First-principles data

spline MEAM (force field) run on Mo (space group P6/mmm, no. 191) finished: volume = 16.0 Å^3/atom; vs measured: Mo (Im-3m): volume = 15.59 Å³/atom (diffraction)
PET-OMAD-S (machine-learned potential) run on RhRu2 (space group Cmcm, no. 63), -3% (100) biaxial strain finished: volume = 12.9 Å^3/atom
DFT-PBEsol run on Al3Cu (space group R-3m, no. 166) finished: volume = 14.8 Å^3/atom
DFT-PBE run on FeLiPO4 (space group I-4, no. 82), AFM, alternating (101) planes finished: volume = 12.4 Å^3/atom; vs measured: FeLiPO4 (Pnma): volume = 10.40 Å³/atom (293 K, diffraction)